| Compound | Symmetry | System | Functional | Remark | Highest optical phonon frequency at Γ [cm⁻¹] | expt. |
|---|---|---|---|---|---|---|
| MgPb5 | P-62m | - | GGA-PBEsol | without LO-TO splitting | 123 | - |
| Sc2SbSe | P4/mmm | on the lattice of In2SbSe | HSE06 hybrid DFT | without LO-TO splitting | 201 | - |
| BaCdIn₃ | No. 119 | ε_[100] = +2%, uniaxial | r2SCAN meta-GGA | without LO-TO splitting | 154 | - |
| SnWMoS₆ | No. 8 | - | rVV10 | without LO-TO splitting | 398 | - |
| InAl3Sb4 | Pmm2 | +0.8% uniaxial strain along [100] | r2SCAN meta-GGA | without LO-TO splitting | 328 | - |
| TiTaSb | No. 139 | [001]–[110] shear strain: +5.4% | r2SCAN meta-GGA | without LO-TO splitting | 246 | - |
| InVO4 | Cmcm | - | r2SCAN meta-GGA | without LO-TO splitting | 949 | highest zone-centre phonon = 918 cm⁻¹ (Raman) |
| TiHfNbC₃ | No. 44 | - | GGA-PBEsol | without LO-TO splitting | 675 | - |
| ordered W₀.₇₅Mo₀.₂₅SO | No. 6 | ε_[100] = -1%, uniaxial | r²SCAN+D3(BJ) | without LO-TO splitting | 649 | - |
| CuSn | No. 191 | - | PET-OMat-S (machine-learned potential) | without LO-TO splitting | 200 | - |
| alpha-RuP4 | P21/c | - | GGA-PBEsol | without LO-TO splitting | 513 | - |
| CaMgAu₂ | No. 123 | [100]–[001] shear strain: +2.4% | HSE06 hybrid DFT | without LO-TO splitting | 232 | - |
| RhGe₂ | No. 140 | - | r2SCAN meta-GGA | without LO-TO splitting | 271 | - |
| Pb₂Si | No. 119 | - | PET-OMat-S (machine-learned potential) | without LO-TO splitting | 273 | - |
| AuAgCl₆ | No. 148 | under biaxial strain of -1.5% in the (0001) plane, other dimensions fixed | HSE06 hybrid DFT | without LO-TO splitting | 332 | - |
| VRhGe | No. 216 | - | CAM-B3LYP | without LO-TO splitting | 274 | - |